AuCu₂Y₂Ca (I4mm, No. 107)
functional: MACE-MPA-0 (machine-learned potential)
min. optical phonon freq. at Γ (imag. as negative): 31.47 1/cm

CaPb₂S₃ (P3̄m1, No. 164)
functional: PBEsol
remark: doubtful
direction-averaged optical dielectric constant: 9.750
lattice thermal conductivity at 300 K, averaged over x, y and z: 1.869 W/m·K
lattice thermal conductivity perpendicular to the c axis at 300 K: 1.915 W/m·K
c-axis lattice thermal conductivity at 300 K: 1.776 W/m·K
Tr(κ_L)/3 at 300 K with zero isotopic mass variance: 1.872 W/m·K
long-wavelength index of refraction (isotropic average): 3.123

Z phase (CrNbN), under +3% shear between [100] and [001]
functional: PBEsol
average DOS within approximately ±0.2 eV of the Fermi level: 0.378 states/eV per atom
total energy per atom referenced to zero strain: 3.935 meV/atom
shearing stress: 3.820 GPa

PdPt₂LaSi₂ (P3̄m1, No. 164)
functional: HSE06
remark: doubtful: it includes the strain energy of another functional's geometry
formation energy per atom: -1.11 eV atom⁻¹

Ru3HgSiGe (I4/mmm)
functional: PBEsol
min. optical phonon freq. at Γ (imag. as negative): 47.79 1/cm

Ta3W2Ti (P4/mmm)
functional: PBEsol+DMFT
largest local d moment surviving at long times in the paramagnet: 0.244 μ_B
maximum instantaneous local moment of a d shell: 1.633 μ_B
quasi-particle mass in units of the bare band mass: 1.071

Cu₃Co (R3̄m, No. 166)
functional: EAM (force field)
polycrystalline shear modulus in the Voigt-Reuss-Hill approximation: 53.77 GPa
Hill Young's modulus E_H: 142.3 GPa
elastic modulus C11: 233.9 GPa
elastic modulus C12: 99.90 GPa
elastic modulus C13: 75.83 GPa
elastic modulus C33: 239.1 GPa

Ta4ZnPd5 (Cmmm)
functional: PBEsol
cell volume per atom: 15.5 Å³ per atom

PtCo (R3̄m, No. 166)
functional: r2SCAN
cell volume per atom: 13.4 Å³ per atom
measured: PtCo (P4/mmm): volume = 13.34 Å³/atom (diffraction)

Cd2Zn3Se3Te2 (R3m)
functional: HISS+SOC
effective mass of electrons: 0.13 m₀

RhIr₂V (P4/mmm, No. 123)
functional: r2SCAN
volumetric mass density: 16.33 g/cm³
mean nearest-neighbour (NN) spacing: 2.681 Å
average distance between Ir and its 12 nearest neighbours: 2.685 Å
average distance between Rh and its 12 nearest neighbours: 2.685 Å

PbGe₄ (R3m, No. 160), in the SnGe₄ lattice
functional: HSE06
average DOS within approximately ±0.2 eV of the Fermi level: 0.056 states/eV per atom

ordered InP₀.₂As₀.₈ (I4̄m2, No. 119)
functional: SevenNet-l3i5+D3(BJ) (machine-learned potential)
elastic modulus C44: 27.34 GPa
Voigt-Reuss-Hill Poisson ratio ν_VRH: 0.321
theoretical Vickers hardness (H_v, empirical model): 3.415 GPa
speed of sound (longitudinal, polycrystalline): 3.995 km/s
S-wave velocity of the polycrystalline material: 2.053 km/s
Θ_D (elastic): 225.4 K

SnAg₂MgTe₄ (I4̄, No. 82), uniaxial strain ε = +2.4% along [100]
functional: PBEsol
remark: without LO-TO splitting
highest optical phonon frequency at Γ: 248 1/cm

ordered V₂Ge₀.₅Si₀.₅N (P6̄m2, No. 187)
functional: PBEsol+DMFT
calculated E_g: 0.00 eV

RbBrF₂ (P6₃/mmc, No. 194), (0001)-plane biaxial strain: -1%
functional: HISS
calculated E_g: 5.47 eV